First-principles data

* Ba2NbSnO6 in P4/mmm, +1.5% biaxial strain in the (001) plane, other dimensions held: DFT (PBE) theoretical band gap 0.0 eV
* ordered In0.25Ga0.75N in P-4m2: PBE0 theoretical band gap 2.8 eV; vs measured: In0.25Ga0.75N (alloy, P63mc): band gap 2.55 eV (film, 105 nm, 295 K, optical transmission)
* LuNbO4 in P-4m2: r2SCAN meta-GGA theoretical band gap 1.8 eV
* Co2RhNiP2 in P-62m, +2% uniaxial strain along [0001]: r2SCAN meta-GGA (remark: doubtful) DOS within ~0.4 eV of EF 0.599 states/eV per atom, spin polarization near the Fermi level -57.07 %
* MgFeO2 in R-3m: DFT (PBEsol) lowest ω_opt(Γ) (< 0 if imaginary) 200.1 1/cm
* Sn3SiGe2O12 in P2: DFT (PBE) atomic volume 17 Å³/atom
* ZrAg in R-3m: PET-OMat-S (machine-learned potential) bulk modulus K 84 GPa
* HfZrS2Se2 in Cm, +2.25% uniaxial strain along [001], other dimensions held: PBE+D3(BJ) electron effective mass 0.51 mₑ
* ZrPtGe in F-43m: LDA (VWN) electron effective mass 1.13 mₑ
* BaSnO3 in Pm-3m, on the lattice of BaFeO3: DFT (PBEsol) G_VRH 153.3 GPa, modulus of elasticity (Hill average) 397.8 GPa, elastic stiffness constant C11 595.5 GPa, elastic stiffness constant C12 193.7 GPa, elastic stiffness constant C44 127.8 GPa; vs measured: unstrained BaSnO3 (Pm-3m): shear modulus 99.9 GPa (ceramic, 298 K, 95% dense); unstrained BaSnO3 (cubic, Pm-3m): Young's modulus 244 GPa (ceramic)
* CoAg2Cu2 in R3m, +0.5% biaxial strain in the (0001) plane: MACE-MPA-0 (machine-learned potential) atomic volume 14 Å³/atom
* PbSi4Ge5 in I-4m2, -2% biaxial strain in the (001) plane: r2SCAN meta-GGA (remark: doubtful: the gap is so narrow that the bands may be crossed or inverted) theoretical band gap 0.1 eV
* YInO3 in R32: SevenNet-l3i5+D3(BJ) (machine-learned potential) (remark: without LO-TO splitting) highest-frequency Γ mode without LO–TO splitting 576 1/cm; vs measured: YInO3 (P63cm): highest zone-centre phonon 611 cm⁻¹ (powder, 295 K, Raman)
* Cs2AgBiI6 in P4/mmm: PET-OMAD-S (machine-learned potential) G_VRH 8.59 GPa, modulus of elasticity (Hill average) 22.33 GPa, elastic stiffness constant C11 42.99 GPa, elastic stiffness constant C12 8.14 GPa, elastic stiffness constant C13 9.24 GPa, elastic stiffness constant C33 29.69 GPa
* In2GaAlO6 in P-6m2: DFT (PBE) theoretical minimum direct band gap 2.195 eV
* In2AlP2As in P3m1: DFT (PBE) directionally averaged hole effective mass (harmonic mean) 0.157 mₑ, G_VRH 33.14 GPa, modulus of elasticity (Hill average) 84.25 GPa, elastic stiffness constant C11 110.5 GPa, elastic stiffness constant C12 38.99 GPa
* GeSb2Se4 in I-4m2, at 3 GPa: DFT (PBEsol) volume change -4.560 %
* KAlO2 in Fd-3m: DFT (PBEsol) atomic volume 16 Å³/atom; vs measured: KAlO2 (Pbca): volume 14.35 Å³/atom (300 K, diffraction)
* MgLiSn in F-43m: SCAN atomic volume 22 Å³/atom
* Pd2PtNiSi4 in Pm: SCAN DOS within ~0.2 eV of EF 0.261 states/eV per atom
* Ag5CuSn2 in Pm, +1% uniaxial strain along [001], other dimensions held: DFT (PBEsol) theoretical band gap 0.0 eV
* Ta3Zr2NbN3 in Cm, +0.5% biaxial strain in the (001) plane: r2SCAN meta-GGA atomic volume 14 Å³/atom
* LaAgBiSb in P4/nmm: DFT (PBE) elastic stiffness constant C33 67.58 GPa, elastic stiffness constant C44 31.82 GPa
* In2TeSe, sheet, +3% biaxial strain in its plane: DFT (PBEsol) strain energy 11.80 meV/atom, avg. in-plane σ2D (tension > 0) 1.614 N/m
* RbZn2BO3Br2 in R32: r2SCAN meta-GGA theoretical density 3.412 g/cm3, mean NN distance 1.958 Å, a 4.996 Å, cell length c 29.37 Å, mean radius of the first coordination shell around the bromine site 2.402 Å; vs measured: a = 4.982, c = 29.2 Å (single crystal, 293 K, single-crystal X-ray diffraction)
* Zn3SSeTe in Cm, -2.4% uniaxial strain along [010], other dimensions held: DFT (PBE) theoretical band gap 1.0 eV
* ordered CdTe0.75Se0.25 in P-43m, +3% biaxial strain in the (111) plane: DFT-LDA atomic volume 33 Å³/atom
* wurtzite InN in P63mc: DFT-LDA atomic volume 15 Å³/atom; vs measured: volume 15.39 Å³/atom (diffraction)
* TiNbGe2 in Cmmm, -1.5% biaxial strain in the (001) plane: r2SCAN meta-GGA a 3.593 Å, b 4.673 Å, cell length c 7.692 Å, theoretical density 7.355 g/cm3, mean NN distance 2.613 Å, min. Ge–1NN distance 2.594 Å
* ordered Sn0.1Ge0.9 in R3m: DFT (PBEsol) ΔEf 0.0 eV atom⁻¹
* KAuS in Cmcm, -2.4% uniaxial strain along [001]: SevenNet-0 (machine-learned potential) (remark: doubtful: it relaxed to a cell whose proportions differ from the given one's by over 8%) strain energy 0.353 meV/atom, tension-positive uniaxial stress -0.136 GPa
* Sn2GeSiO8 in I-4, +1.6% biaxial strain in the (110) plane, other dimensions held: DFT (PBEsol) strain energy 5.714 meV/atom, average in-plane normal stress (+ tensile, − compressive) 5.952 GPa